DFT results

CoNi3Si4 [Pm] by PBEsol => density of states within about 0.2 eV of the Fermi level 0.279 states/eV per atom
YInF6 [P4/mmm], +1.5% biaxial strain in the (110) plane, other dimensions held by PBEsol => mean electron effective mass 0.57 electron masses
Na2FeCdAs2 [P-4m2], no spin by PBEsol => lattice constant a 4.067 Å, lattice constant c 7.177 Å, density 5.094 g/cm³, mean distance to the nearest neighbour 2.725 Å
AgH4YO4 [P2/m] by PBE+D3(BJ) => volume 11 Å³ per atom
rutile SnO2 [P42/mnm], +1% biaxial strain in the (001) plane by PBE+D3 (remark: without LO-TO splitting) => highest zone-center phonon frequency 683 cm⁻¹ [observed: unstrained SnO2 (P42/mnm): highest zone-centre phonon 781 cm⁻¹ (Raman)]
ScIn3O6 [P-3m1] by PBE (remark: doubtful) => hole mass (harmonic mean over directions) 2.496 m_e
Sb2OS2, sheet, +4.8% uniaxial strain in its plane, at right angles to a shortest lattice vector, other dimensions held by HSE06 => calculated smallest direct gap 2.913 eV
Sn5C3 [P-43m] by r²SCAN => volume 20 Å³ per atom
Mo2SeTe3 [P-6m2] by rev-vdW-DF2 => lattice constant a 3.476 Å, lattice constant c 27.61 Å, density 7.517 g/cm³, mean distance to the nearest neighbour 2.672 Å, shortest distance from Mo to its first shell of neighbours 2.570 Å, longest distance from Mo to its first shell of neighbours 2.729 Å
Ga4Sb3Bi [Pmm2] by MACE-MPA-0 (machine-learned potential) => volume 31 Å³ per atom
ScZnInO4 [R3m] by PBE0 => calculated band gap 4.2 eV
Zr4In2BO [P-3m1], at 8 GPa by PET-OMAD-S (machine-learned potential) => volume 17 Å³ per atom
MnSe [P63/mmc] by PBE (remark: not the ground state) => net magnetic moment 2.0 μB per atom
ZnSnSe2 [Pm] by MACE-MPA-0 (machine-learned potential) => volume 28 Å³ per atom
TaRu3 [Pm-3m], +0.5% uniaxial strain along [110] by PBEsol (remark: doubtful: the k-mesh, or the interpolation on it, may be too coarse) => energy relative to the unstrained cell 0.384 meV/atom, uniaxial stress, positive in tension 1.865 GPa
Mo2Se2TeS, sheet, +1.5% biaxial strain in its plane by PBE => energy relative to the unstrained cell 5.548 meV/atom, mean in-plane stress, positive in tension 1.742 N/m